Formula & Symmetry & observed & Functional & Calculated E_g [eV] \\
\hline
monoclinic AuBrCl₂ & C2/c, monoclinic & - & rev-vdW-DF2 & 0.75 \\
orthorhombic cadmium zinc oxide (CdZn₃O₄) & Pmn2₁, orthorhombic & CdZn3O4 (alloy, P63mc): band gap 2.46 eV (film, near-band-edge luminescence) & HSE06 & 2.00 \\
hexagonal yttrium rhodium boride (YRh₃B₂) & P6/mmm, hexagonal & - & PBEsol & 0.00 \\
monoclinic potassium sodium titanium oxide (KNaTi₂O₅) & Cm, monoclinic & - & r²SCAN+rVV10 & 3.85 \\
trigonal B₄P₄N₄Se₃ & P3, trigonal & - & r2SCAN & 2.49 \\
hexagonal sodium hydride (NaH) & P6₃/mmc, hexagonal & - & r2SCAN & 2.99 \\
CaYAlO4 & Cmcm & - & DD-r²SCANH with spin-orbit coupling & 6.17 \\
hexagonal intermetallic YZnAl & P-62m, hexagonal & - & PBEsol & 0.00 \\